Formula; Space group; Functional; Volume per atom [Å^3/atom]; measured
Au₃Ga₂; P3̄m1, No. 164; MS-B86bl; 18.5; -
delta-TiCu; P4/mmm; MACE-MPA-0 (machine-learned potential); 14.4; volume = 14.08 Å³/atom (diffraction)